DFT results

According to PBE, LiCaGe2 (lithium calcium germanide) (space group Pnma) has an average volume per atom of 21.3 Å³ per atom. Experiment gives it a volume of 21.35 Å³/atom (diffraction).

According to r2SCAN+U, Sr2Co2O5 (strontium cobalt oxide) (space group Cc) has a largest atomic magnetic moment of 2.83 μ_B and a magnetization of 0.00 T. When SrCoO2.5 (Ima2) is measured, the ordered moment is 3.12 μB (for Co, give or take 0.13, the larger of two, on the octahedral site, at 10 K, by neutron diffraction, on a powder).

At the PBEsol+DMFT at 600 K, paramagnetic level, RbPdCrF6 (rubidium palladium chromium fluoride) (space group F-43m) (double counting: following, kelvin: 600) shows a DMFT bandgap Eg in the PM phase of 4.4 eV, a max. long-lived local moment mz (DMFT, PM phase) of 2.9 μ_B and a largest DMFT instantaneous on-site magnetic moment (z component) of 3.03 μ_B.

According to PBE, intermetallic Hf4NiPd (space group P4/nbm) has an average volume per atom of 18.9 Å³ per atom.